First-principles data

With r²SCAN, we obtain for C1b MnPdSb a magnetic moment of 1.37 μB/atom. In the lab, it shows a saturation moment per atom of 1.32 μB (C1b).
With r²SCAN, we obtain for hexagonal ZrCoGa (space group #189) a theoretical band gap of 0.00 eV.
With r²SCAN+rVV10, we obtain for orthorhombic MnCl2·H2O (space group #62) a volume of 15.4 Å³/atom. In experiments on it, the volume is 16.02 Å³/atom (298 K, diffraction).
Calculations on monoclinic Tl2MnCr2O6 (space group #14) with r²SCAN+rVV10 (remark: the magnetic order is undecided) yield a largest atomic moment of 2.54 μB, a magnetisation of 0.00 T and a lead of parallel spins over the best other order of -26 meV per magnetic atom.